Compound & Space group & Case & Method & Remark & Result & measured \\
\hline
tetragonal Bi$_{2}$Sb$_{4}$O$_{8}$BrCl & I4/mmm & cell parameters taken from In$_{2}$Sb$_{4}$O$_{8}$BrCl & DFT (PBEsol) & - & θ$_{D}$^el 346.9 K & - \\
trigonal Al$_{4}$Cu$_{2}$AgIr & P3m1 & +1.6% [0001] uniaxial strain & LDA (VWN) & - & D(E) averaged from about 0.2 eV below to about 0.2 eV above E$_{F}$ 0.236 states/eV per atom & - \\
MnCo2Pb & Fm-3m & - & OFR2 & - & formation energy per atom 0.19 eV/atom & - \\
rhombohedral Cu$_{3}$CoIr$_{4}$Sr$_{8}$ & R3m & - & DFT (PBEsol) & - & formation energy per atom -0.11 eV/atom & - \\
In2Sc3Ga2N7 & I4mm & - & MACE-MPA-0 (machine-learned potential) & - & average volume per atom 11.6 Å^3/atom & - \\
cubic TaZrSr$_{2}$O$_{6}$ & Fm$\bar{3}$m & - & DFT (r2SCAN) & - & average volume per atom 13.7 Å^3/atom & - \\
Sc6Ru3Pt2 & Immm & - & PBEsol+DMFT & - & maximum long-time d-shell magnetic moment in the paramagnetic phase 0.048 Bohr magnetons; maximum equal-time d-shell moment 1.421 Bohr magnetons; quasiparticle mass enhancement factor m*/m$_{b}$ 1.026 & - \\
SbSeI & Pnma & +1.5% biaxial strain in the (001) plane & HSE06@PBE & - & theoretical direct gap E$_{g}$,dir 2.063 eV & - \\
C4H5BrN2O & P-1 & at 1 GPa & optB88-vdW & - & theoretical direct gap E$_{g}$,dir 3.671 eV & - \\
Cu4CoSn2S7 & C2 & - & optB86b-vdW & not the ground state & largest on-site spin moment 2.111 Bohr magnetons & - \\
tetragonal ordered Si$_{0.5}$Ge$_{0.5}$ & P$\bar{4}$m2 & (100) biaxial strain, ε = +1% & r2SCAN-L & - & average volume per atom 21.7 Å^3/atom & - \\
tetragonal HgBeGe$_{2}$As$_{4}$ & I$\bar{4}$2m & - & PET-MAD-S 1.6 (machine-learned potential) & without LO-TO splitting & top zone-centre optical mode 511 cm⁻¹ & - \\
tetragonal Al$_{4}$Cu$_{3}$Ir & P4/mmm & - & DFT (PBEsol) & - & D(E) averaged from about 0.2 eV below to about 0.2 eV above E$_{F}$ 0.341 states/eV per atom & - \\
tetragonal Cu$_{3}$PdMg$_{4}$ & P4/mmm & - & SevenNet-0 (machine-learned potential) & - & elastic constant C$_{44}$ 43.03 GPa; isotropic Poisson ratio (VRH) 0.371; aggregate compressional wave velocity V$_{P}$ 4.572 km s⁻¹; transverse sound velocity v$_{t}$ of the polycrystalline aggregate 2.071 km s⁻¹; θ$_{D}$^el 277.5 K & - \\
NiIr2Si2 & P-3m1 & - & optB88-vdW & - & theoretical bandgap 0.00 eV & - \\
rhombohedral F & R$\bar{3}$m & at 4 GPa & r2SCAN+D3(BJ) & doubtful: two programs disagree under rVV10 & theoretical bandgap 2.98 eV & - \\
triclinic C$_{38}$H$_{52}$N$_{2}$O$_{2}$ & P$\bar{1}$ & - & r2SCAN+D4 & doubtful: it includes the strain energy of another functional's geometry & formation energy per atom -0.16 eV/atom & - \\
trigonal W$_{6}$Zr$_{7}$O$_{30}$ & P3 & - & hybrid DFT (HSE06) & - & formation energy per atom -2.69 eV/atom & - \\
monoclinic Zr$_{2}$HfGaN$_{4}$ & P2/m & - & hybrid DFT (HSE06) & - & theoretical bandgap 0.00 eV & - \\
trigonal CsGeBiCl$_{6}$ & P312 & - & PET-OMAD-S (machine-learned potential) & - & elastic constant C$_{44}$ 5.40 GPa; isotropic Poisson ratio (VRH) 0.352; aggregate compressional wave velocity V$_{P}$ 2.332 km s⁻¹; transverse sound velocity v$_{t}$ of the polycrystalline aggregate 1.114 km s⁻¹; θ$_{D}$^el 113.5 K & - \\
ZrV2SiC4 & P3m1 & on the lattice of ZrMo2SiC4 & DFT (PBEsol) & - & D(E) averaged from about 0.2 eV below to about 0.2 eV above E$_{F}$ 0.674 states/eV per atom; near-E$_{F}$ spin polarization 16.72 %; largest on-site spin moment 0.276 Bohr magnetons & - \\
Y5TiZn6 & Immm & - & DFT (r2SCAN) & - & average volume per atom 21.2 Å^3/atom & - \\
monoclinic InCd$_{2}$CuS$_{4}$ & Cm & - & DFT (r2SCAN) & - & average volume per atom 23.3 Å^3/atom & - \\
monoclinic TiGa$_{4}$O$_{8}$ & C2/m & at 4 GPa & PET-OMat-S (machine-learned potential) & - & average volume per atom 11.3 Å^3/atom & - \\
CO2 & Pa-3 & - & DFT (LDA) & without LO-TO splitting & top zone-centre optical mode 2417 cm⁻¹ & CO2 (alpha-CO2 (cubic), Pa-3): highest zone-centre phonon = 2344 cm⁻¹ (film, 65 K, infrared transmission spectroscopy) \\
orthorhombic Ni$_{6}$PdPt$_{2}$Fe$_{3}$ & Pmm2 & - & DFT (PBEsol) & - & average volume per atom 11.9 Å^3/atom & - \\
MnPd2In & Fm-3m & +2% biaxial strain in the (001) plane & DFT (LDA) & - & average volume per atom 15.2 Å^3/atom & - \\
Ga5N2P3 & R3m & - & DFT (PBEsol) & - & theoretical bandgap 0.00 eV & - \\
monoclinic Pd$_{5}$Pt$_{2}$Fe$_{2}$ & C2/m & collinear AFM, moments changing sign from one (110) plane to the next & DFT (PBEsol) & - & average volume per atom 14.1 Å^3/atom & - \\
hexagonal CuFeSr$_{2}$P$_{2}$ & P$\bar{6}$m2 & - & DFT (r2SCAN) & not the ground state & formation energy per atom -0.78 eV/atom & - \\
tetragonal Ti$_{2}$LaBaS$_{5}$ & P4/mmm & - & DFT (PBEsol) & - & D(E) averaged from about 0.2 eV below to about 0.2 eV above E$_{F}$ 0.386 states/eV per atom; shear modulus (VRH average) 41.36 GPa; Hill-averaged Young's modulus 105.9 GPa; elastic constant C$_{11}$ 185.3 GPa; elastic constant C$_{12}$ 67.62 GPa; elastic constant C$_{13}$ 32.60 GPa & - \\
monoclinic C$_{5}$H$_{10}$N$_{2}$Te$_{2}$ & C2/c & - & rVV10 & - & directional harmonic mean hole mass ⟨1/m$_{h}$*⟩⁻¹ 1.050 mₑ & - \\